* MgCd3S2Te2 (Cm): PBEsol E_form -0.66 eV atom⁻¹
* BaAlAuGa2 (Imm2): PET-OMat-S (machine-learned potential) E_form -0.52 eV atom⁻¹
* NaLaTe2 (R-3m): HSE06 computed bandgap energy 2.09 eV
* Fr2AgAsCl6 (Fm-3m), biaxially strained by +2.4% in the (001) plane, cell otherwise fixed: MS-B86bl computed minimum direct band gap 2.481 eV
* HfV2Mn3 (P4/mmm): SevenNet-0 (machine-learned potential) maximum zone-centre vibrational frequency of the computational cell 269.8 1/cm
* Mg2HgZnSe4 (R3m): HSE06 computed bandgap energy 1.47 eV
* BeGePAs (Cc): PBEsol (remark: doubtful) ⟨ε∞⟩ 11.88, n_avg (long-wavelength limit, mean over directions) 3.446
* Ca2P (Pnnm): PET-OMat-S (machine-learned potential) volume per atom 31.9 A^3/atom
* CdMg4S4Se (I-4m2), biaxially strained by -4.5% in the (110) plane, cell otherwise fixed: PBEsol computed bandgap energy 2.76 eV
* Li2Al2SSe3 (C2): HSE06+BSE n at 589 nm including e–h interaction 2.408
* MnCu2SnTe3Se (Cm), lattice parameters set to MgCu2SnTe3Se values: r2SCAN magnetic moment per atom 0.62 Bohr magnetons per atom
* Hf3BN2 (Immm): r2SCAN+rVV10 volume per atom 12.2 A^3/atom
* AlIn2GaPSb3 (Pm): HISS+SOC volume per atom 29.1 A^3/atom
* Ba2Al2Se5 (P-3m1): r2SCAN+D3(BJ) (remark: doubtful) hole effective mass (harmonic mean over directions) 0.808 m0
* Ni2CuMg3 (P-3m1): EAM (force field) volume per atom 16.9 A^3/atom
* Ti4CoSi (I422): MACE-MPA-0 (machine-learned potential) (remark: without LO-TO splitting) highest Γ-point phonon frequency 342 1/cm
* KBr2 (C2/m): HSE06 volume per atom 42.4 A^3/atom
* wurtzite aluminum antimonide: TM volume per atom 29.0 A^3/atom; vs expt.: AlSb (F-43m): volume = 28.86 Å³/atom (diffraction)
* LaSc3S4 (Pm-3m): r2SCAN unit cell dimension a 5.443 Å, ρ 4.139 g/cc, average nearest-neighbor distance 2.722 Å, minimum first-shell distance around S 2.722 Å, longest S bond length in the first coordination shell 2.722 Å
* CsLiZnTe2 (I-4m2): rSCAN volume per atom 31.7 A^3/atom
* YScAu2Ga2 (C2/m): PBEsol mean density of states in a window of roughly ±0.4 eV centred on EF 0.513 states/eV per atom
* Ti2TaZn (P4/mmm): PBEsol (remark: without LO-TO splitting) highest Γ-point phonon frequency 247 1/cm
* Pt2LiB (P-3m1): HSE06 volume per atom 13.5 A^3/atom
* stannite-type copper zinc germanium sulfide, [001] axis strained uniaxially by +1.6%: MACE-MPA-0+D3(BJ) (machine-learned potential) lowest optical phonon frequency at Γ (imaginary shown as negative) 73.65 1/cm